DFT results

compound	space group	system	observed	theory	remark	result
BrNa	#225	at the lattice parameters of NaCl	unstrained BrNa (NaCl structure, Fm-3m): band gap 7.5 eV (approximate value)	GW (G₀W₀@PBE)	-	computed energy band gap 7.3 eV
α-O7P2Sn2	-	biaxially strained by +3% in the (001) plane	unstrained O7P2Sn2 (P-1): volume 15.01 Å³/atom (93 K, diffraction)	GGA-PBEsol	-	V/N 16 Å³/atom
NiSi2Ta	#139	-	-	GGA-PBEsol	-	density 9.228 g/cm³; average nearest-neighbour interatomic distance 2.572 Å; a-axis lattice constant 3.637 Å; unit-cell edge length c 8.049 Å; average of the 12 shortest interatomic distances from the Si site 2.665 Å
ordered Sc0.5In0.25Al0.25N	#47	biaxially strained by +0.75% in the (001) plane	-	PET-OMat-S (machine-learned potential)	-	ΔE vs. the undeformed cell 1.625 meV/atom; mean biaxial stress (tension positive) 3.068 GPa
rocksalt ClRb	#225	-	band gap 8.2 eV (NaCl type)	GW (G₀W₀@PBEsol)	-	computed lowest direct bandgap 7.815 eV
rocksalt AgCl	#225	-	-	PBEsol+D3(BJ)	-	reciprocal of the direction-averaged inverse hole effective mass 0.613 mₑ
Al2N7Sc5	#12	-	-	r²SCAN	-	reciprocal of the direction-averaged inverse hole effective mass 0.405 mₑ
ordered NiSi0.125Ge0.875	#6	+2.4% (001) biaxial strain, out-of-plane dimension fixed	-	SevenNet-0 (machine-learned potential)	-	ΔE vs. the undeformed cell 14.99 meV/atom; mean biaxial stress (tension positive) 7.075 GPa
AgCoO2	#123	-	-	GGA-PBE	not the ground state	density of states N(E) averaged over approximately EF ± 0.2 eV 0.929 states/eV per atom; ⟨vF⟩ 2.498 10⁵ m/s; spin polarisation near the Fermi level -60.70 %; maximum local spin moment 2.598 Bohr magnetons; energy per atom referenced to the R-3m structure 521.1 meV/atom
L12 LaPd3	-	-3% (001) biaxial strain, out-of-plane dimension fixed	unstrained LaPd3 (Pm-3m): band gap 0 eV (a metal, no gap)	LDA (VWN)	-	computed energy band gap 0.0 eV
Er11Fe4P6	C2/m	-	-	GGA-PBE	-	V/N 20 Å³/atom
FeMnNi2	#47	-	-	PET-OMat-S (machine-learned potential)	not the ground state; doubtful: it relaxed to a cell whose proportions differ from the given one's by over 8%	V/N 12 Å³/atom
AgBr2K	#164	biaxially strained by -0.75% in the (0001) plane	-	CHGNet 0.3.0 (machine-learned potential)	-	V/N 30 Å³/atom
ordered Hf0.5Zr0.5Sn0.5Si0.5O4	#47	+6.75% [010]/[100] shear strain	-	HSE06@PBE	-	computed energy band gap 3.6 eV
CGe4Si4Sn	#44	-	-	r²SCAN	-	density of states N(E) averaged over approximately EF ± 0.2 eV 0.083 states/eV per atom
MgZn2O3	C2/m	-0.75% biaxial strain in the (001) plane	-	rigid-ion Morse (force field)	-	ΔE vs. the undeformed cell 1.239 meV/atom; mean biaxial stress (tension positive) -2.918 GPa
ordered In0.5GaAl0.5O3	#146	23% unlike-species pairs, R3 ordering	-	r²SCAN	doubtful: it includes the strain energy of another functional's geometry	relative energy taking the R3 atomic ordering with 54% unlike-species pairs as zero 3.853 meV/atom
BiSb5Se3Te6	-	sheet, -1.5% uniaxial strain along a shortest lattice vector	-	revPBE+D3(BJ)	-	CBM effective mass 0.11 mₑ
ordered Al0.5Ga0.5	#123	P = 6 GPa	-	GGA-PBEsol	doubtful	density of states N(E) averaged over approximately EF ± 0.2 eV 0.362 states/eV per atom
NbReS8W2	#25	-	-	GFN1-xTB (tight binding)	doubtful: it relaxed to a cell whose proportions differ from the given one's by over 8%	bulk modulus K 59 GPa
In2Ga3P5	R3m	-	-	PET-OMat-S+D3(BJ) (machine-learned potential)	-	formation enthalpy -0.3 eV/atom
Cd4SSe2Te	Pm	-	-	PET-MAD-S 1.6 (machine-learned potential)	-	bulk modulus K 47 GPa
Ge2TaZr	#47	-	-	GGA-PBE	-	V/N 18 Å³/atom
Pd2Ge	P63/mmc	at 4.5 GPa	-	WC	-	density of states N(E) averaged over approximately EF ± 0.2 eV 0.527 states/eV per atom